Calculated properties

formula	symmetry	system	method	remark	result	expt.
Cu9Zn2Ge	P4/mmm, No. 123	-	MACE-MPA-0 (machine-learned potential)	-	lowest optical-branch frequency at the BZ center (negative for an imaginary mode) 76.24 cm⁻¹	-
K2AuCuTe2	C2/m, No. 12	-	HSE06	-	ΔEf -0.74 eV per atom	-
Ta3Cr2Rh	P4/mmm, No. 123	-	SevenNet-l3i5 (machine-learned potential)	-	G_VRH 25.83 GPa; E_VRH 74.53 GPa; C11 266.5 GPa; C12 189.2 GPa; C13 189.9 GPa; C33 293.6 GPa	-
Rb2TiBr5	P4/mmm, No. 123	-	SevenNet-l3i5 (machine-learned potential)	-	C44 0.86 GPa; ν_VRH 0.369	-
SnHf2SSe5	Cm, No. 8	-	rev-vdW-DF2	-	ΔEf -1.03 eV per atom	-
CoIn6	P4/mmm	+2% uniaxial strain along [100]	HSE06	-	theoretical energy gap 0.00 eV	-
MgAl2GeO6	P-3m1, No. 164	-1.6% isotropic strain within the (0001) plane	r²SCAN+D3(BJ)	-	E(ε) − E(0) 7.940 meV per atom; ⟨σ∥⟩ (tension positive) -7.504 GPa	-
Cs2MoBr5I	I4mm, No. 107	in the unit cell of Rb2MoBr5I	PBEsol	-	net magnetic moment μ 0.22 Bohr magnetons per atom	-
w-indium(III) nitride	-	[11-20]–[1-100] shear strain: +1.5%	r²SCAN+D3(BJ)	-	E(ε) − E(0) 0.609 meV per atom; τ 0.840 GPa	-
RbKS5	Cm, No. 8	-	PBEsol	-	electron effective mass m* 0.95 m_0	-
SbNO	I2_12_12_1, No. 24	-	r²SCAN-L	-	theoretical energy gap 1.20 eV	-
Cs2GeCl5Br	I4mm, No. 107	+3% strain applied along the [001] axis	r2SCAN	-	electron effective mass m* 0.64 m_0	-
Ruddlesden–Popper Sr3Ti2O7	I4/mmm, No. 139	+1.5% isotropic strain within the (100) plane	MACE-MPA-0+D3(BJ) (machine-learned potential)	-	mean atomic volume 13.3 Å3/atom	unstrained Sr3Ti2O7 (I4/mmm): volume 12.92 Å³/atom (diffraction)
ScCr2Ge2	I4/mmm	-	PBEsol+U	-	mean atomic volume 15.7 Å3/atom	-
Na2Mn3Cl8	R-3m, No. 166	spin-parallel state	AM05	-	mean atomic volume 24.0 Å3/atom	Na2Mn3Cl8 (R-3m): volume 24.19 Å³/atom (diffraction)
C20H10N2	P-1, No. 2	under 4 GPa	LDA	-	mean atomic volume 8.0 Å3/atom	C20H10N2 (P-1) at ambient pressure: volume 10.24 Å³/atom (100 K, diffraction)
Sr4MgZn3Ge4	Imm2, No. 44	-	PBEsol	-	mass per unit volume 4.890 g cm⁻³; average nearest-neighbour interatomic distance 2.776 Å; unit-cell parameter a 4.395 Å; lattice parameter b 17.44 Å; lattice constant c 7.634 Å; ⟨dNN⟩ (Sr site, 12-fold coordination) 3.349 Å	-
L21 MnFe2Si	-	-2% isotropic strain within the (001) plane	HSE06	-	net magnetic moment μ 0.75 Bohr magnetons per atom	unstrained MnFe2Si (Fm-3m): saturation moment per atom 0.65 μB (magnetization)
neon	Im-3m, No. 229	-	RS-DDH+SOC	-	theoretical energy gap 21.13 eV	Ne (solid, Fm-3m): band gap 21.4 eV (single crystal)
GeF4	I-43m	-	mBJ	-	onset of the high-absorption region (α ≥ 10/μm) 10.38 eV; power reflection coefficient at 589 nm 1.144 %; refractive index at 589 nm 1.240; k (589 nm) 0.000; refractive index at 193 nm 1.276; k (193 nm) 0.000	-
Ir7In	Fm-3m, No. 225	in the unit cell of Pt7In	r2SCAN	-	polycrystalline longitudinal sound velocity 4.678 km/s; isotropic aggregate VS 2.692 km/s; Debye temperature from elastic constants 354.9 K	-
C6H12O6Re2S2	P-1, No. 2	under 2 GPa	r²SCAN+rVV10	doubtful	hole effective mass (harmonic mean over directions) 3.394 m_0	-
Ga5N2PAs2	R3m	-	MACE-MPA-0 (machine-learned potential)	-	G_VRH 35.21 GPa; E_VRH 92.60 GPa; C11 122.6 GPa; C12 57.04 GPa; C13 55.86 GPa; C33 177.4 GPa	-
IrF2I2	Cmmm, No. 65	-	r²SCAN+rVV10	-	mean atomic volume 20.0 Å3/atom	-
AlGaN2	P3m1, No. 156	-2.4% strain applied along the [0001] axis	PBEsol	-	mean atomic volume 10.8 Å3/atom	-
NbPt4Se8Te2	P3m1, No. 156	under 2 GPa	MS0	-	theoretical energy gap 0.00 eV	-
W2CrMn	Fm-3m, No. 225	in the unit cell of V2CrMn	WC	-	net magnetic moment μ 0.00 Bohr magnetons per atom	-
AgGe	P6/mmm, No. 191	-	PET-OMAD-S (machine-learned potential)	-	mean atomic volume 20.0 Å3/atom	-
RbVOCl4	C2, No. 5	-	r²SCAN+D3(BJ)	-	theoretical min. direct gap 1.502 eV	-
SnSi6CGe6	Cm, No. 8	-	PBEsol	-	theoretical energy gap 0.00 eV	-
Ru7Pb3	C2/m	-	HSE06	-	theoretical energy gap 0.00 eV	-
L12 Fe3Pt	Pm-3m	+4.5% uniaxial strain along [110]	r²SCAN+rVV10	-	mean Fermi velocity ⟨vF⟩ 4.403 10⁵ m/s; spin polarization near EF -60.10 %; maximum local spin moment 3.084 Bohr magnetons	unstrained Fe3Pt (Pm-3m): ordered moment 2.7 μB (for Fe)